Calculated properties

| compound | symmetry | case | observed | method | remark | result |
|---|---|---|---|---|---|---|
| tetragonal Al3Ru2Cd | #123 | - | - | hybrid DFT (HSE06) | - | atomic volume 15.0 Å3/atom |
| tetragonal ZnCuSr2O4 | #123 | biaxial ε∥ = +1%, (001) plane | - | CHGNet 0.3.0 (machine-learned potential) | without LO-TO splitting | highest optical phonon frequency at Γ 640 cm-1 |
| rhombohedral SrI2 | #166 | - | - | DSH | - | theoretical energy band gap 5.80 eV |
| trigonal Zn2MgS3 | #156 | at p = 1 GPa | - | DFT (PBEsol) | - | atomic volume 20.0 Å3/atom |
| AgHg2AlTe4 | I-42m | at 1.5 GPa | - | hybrid DFT (HSE06) | without LO-TO splitting | highest optical phonon frequency at Γ 313 cm-1 |
| LaAlTa2O8 | P2/m | - | - | r²SCAN+rVV10 | - | mh* (harmonic average over directions) 2.150 m0 |
| RhAgCu2 | Pmm2 | - | - | DFT (r2SCAN) | - | electron-phonon coupling parameter 0.314; electronic mean free path ℓ at room temperature 7.955 nm |
| rhombohedral LaSF | #166 | - | LaSF (P4/nmm): optical gap 2.8 eV (at an unstated temperature) | B1WC | - | theoretical Eg^dir 4.084 eV |
| monoclinic RuPSe | #14 | - | - | DFT (r2SCAN) | - | atomic volume 16.4 Å3/atom |
| IrCu4Al5 | P4/m | - | - | DFT (r2SCAN) | - | formation enthalpy -0.39 eV/atom |
| tetragonal NiRuNb2 | #123 | - | - | DFT (r2SCAN) | - | unit-cell edge length a 4.006 Å; unit cell dimension c 3.709 Å; mass per unit volume 9.639 g cm⁻³; mean nearest-neighbour distance 2.730 Å |
| rhombohedral YRb3Cl6 | #148 | cell parameters taken from Rb3YBr6 | - | DFT (PBEsol) | - | minimum optical phonon frequency ω_min at the Γ point (imaginary modes negative) 40.24 cm-1; average ε∞ 2.292; directionally averaged long-wavelength refractive index 1.514; optical anisotropy Δn (ne − no) 0.022 |
| Zr4In2CO | P-3m1 | - | - | PET-OMat-S (machine-learned potential) | - | minimum optical phonon frequency ω_min at the Γ point (imaginary modes negative) 56.84 cm-1 |
| trigonal Ni2LaCaAs2 | #164 | - | - | DFT (PBEsol) | - | minimum optical phonon frequency ω_min at the Γ point (imaginary modes negative) 74.97 cm-1; ab-plane electron-phonon resistivity at room temperature 13.45 μΩ-cm; electron-phonon coupling parameter 0.194; electronic mean free path ℓ at room temperature 13.09 nm |
| BaAl2TiO6 | R-3 | - | - | PET-OMat-S (machine-learned potential) | - | atomic volume 13.9 Å3/atom |
| monoclinic Au4H4Se3S | #8 | - | - | HSE06+D3(BJ) | - | formation enthalpy -0.02 eV/atom |
| monoclinic Al2TeS | #12 | - | - | r²SCAN+D3(BJ) | - | mean nearest-neighbour (NN) distance of tellurium for a coordination number of 3 2.642 Å; mean nearest-neighbour (NN) distance of sulfur for a coordination number of 3 2.347 Å |
| tetragonal RhZrTi4 | #123 | - | - | TM | - | formation enthalpy -0.27 eV/atom |
| 3R-MoTe2 | - | biaxial ε∥ = +1.5%, (0001) plane | - | rev-vdW-DF2 | - | total energy per atom referenced to zero strain 4.923 meV atom⁻¹; average in-plane stress (tensile positive) 2.055 GPa |
| FeSi-type AlPd | - | - | - | hybrid DFT (HSE06) | without LO-TO splitting | highest optical phonon frequency at Γ 337 cm-1 |
| triclinic In2CdZn3P2N8 | #1 | - | - | WC | doubtful: it includes the strain energy of another functional's geometry | mixing energy relative to Zn2InPN4 and Cd2InPN4 in the Pmn21 structure 12.63 meV atom⁻¹ |
| AcCuSO6 | P312 | - | - | PBEsol+SOC | - | magnetic moment per atom 0.22 Bohr magnetons per atom |
| monoclinic Sc4Te3SeS3 | #5 | - | - | DFT (r2SCAN) | - | conduction-band effective mass 0.34 m0 |
| hcp Ru | #194 | +3% [11-20] uniaxial strain | - | PET-OMAD-S (machine-learned potential) | without LO-TO splitting | highest optical phonon frequency at Γ 261 cm-1 |